First-principles data

compound	symmetry	case	functional	remark	result	lab value
Hf2Zr3O10	I4/mmm	+2.25% biaxial strain in the (001) plane	DFT-PBE	-	computed band gap 3.0 eV	-
tetratantalum hafnium pentacarbide (HfTa4C5)	Immm	uniaxially strained by +1% along [001], zero transverse strain	MACE-MPA-0 (machine-learned potential)	-	strain energy 2.273 meV per atom; σ_uniaxial (tensile > 0) 6.334 GPa	-
Li2ScTaS4	P2/m	uniaxially strained by +3% along [010], zero transverse strain	DFT-PBE	-	computed band gap 0.0 eV	-
C11b TaNi2	-	under 10 GPa	EAM (force field)	doubtful: it relaxed to a cell whose proportions differ from the given one's by over 8%	atomic volume 12 Å³/atom	TaNi2 (I4/mmm) at ambient pressure: volume 13.11 Å³/atom (diffraction)
CuAlC2O6	R-3	-	DFT-r2SCAN	-	elastic stiffness constant C33 123.9 GPa; elastic stiffness constant C44 5.45 GPa	-
Tl3Br2I	P-6m2	-	DFT-PBEsol	-	low-frequency dielectric constant 18	-
ordered Cd0.25Hg0.25Zn0.5S	P3m1	(10-10) in-plane biaxial strain of +2%, no out-of-plane cell relaxation	Stillinger-Weber (force field)	-	lowest q = 0 optical phonon frequency ν_opt (minus sign if imaginary) 33.52 cm-1	-
PbZnSe2	P3m1	at 2 GPa	PBE0@PBE	-	computed direct band gap 2.552 eV	-